compound; symmetry; case; method; computed band gap E_g [eV]; lab value
Ti4MoPd3; P4/mmm, No. 123; -; HISS; 0.00; -
Pd3Ni3Ge2Si; P-62m, No. 189; -; HISS+SOC; 0.00; -
IrNiSi4; R-3m, No. 166; -; HSE06 hybrid DFT; 0.00; -
Rb2Au6SiGe; R3m; -; HSE06 hybrid DFT; 0.29; -
MgZrRhAl; F-43m, No. 216; -; HSE06 hybrid DFT; 0.96; -
ordered In0.25Al0.75P; P3m1, No. 156; -; WC; 1.38; -
Hf3Pd2; I4/mmm; -; DFT (PBEsol); 0.00; -
LaNi2P2; I4/mmm; +2% biaxial strain in the (001) plane; HSE06 hybrid DFT; 0.00; unstrained LaNi2P2 (I4/mmm): band gap = 0 eV (metallic, no gap)
SrPd; R-3m, No. 166; same cell size and shape as SrCu; HISS+SOC; 0.00; -
zinc-blende nickel mononitride; -; -; r²SCAN+rVV10; 0.00; -
SrYPt2; Amm2, No. 38; same cell size and shape as CaYPt2; HSE06 hybrid DFT; 0.00; -
ordered Mg0.5Cd0.5S; Pc, No. 7; -; optPBE-vdW; 1.73; -
D03 Fe3Ga; -; -; rMS-RPBEl; 0.00; -
ordered Ga0.5Al0.5N; Pmn21, No. 31; -; HSE06 hybrid DFT; 4.27; -
Zr3TiN4O2; Amm2, No. 38; -; HSE06 hybrid DFT; 2.31; -
LiNO2; Imm2, No. 44; -; revPBE0; 5.02; -
ε-Hf3N2; -; -; HISS; 0.00; -
KAu2PSe4; I222, No. 23; at 1.5 GPa; BEEF-vdW; 0.92; -
Cd2Si; Fm-3m, No. 225; -; HSE06 hybrid DFT; 0.00; -
cubic gallium(III) antimonide; -; under biaxial strain of +3% in the (110) plane; MGGAC; 0.83; unstrained GaSb (zincblende, F-43m): band gap = 0.73 eV (300 K)
scandium(III) oxide (Sc2O3); P-421c, No. 114; -; M06-SX; 5.83; Sc2O3 (Ia-3): band gap = 5.9 eV (single crystal)
SnZr3STe7; P3m1; -; HISS+SOC; 0.00; -
TiNi2; Fd-3m; +0.8% uniaxial strain along [001]; HSE06 hybrid DFT; 0.00; -
Al6Si5; R-3c; on the lattice of Al6Ge5; r²SCANh; 1.14; -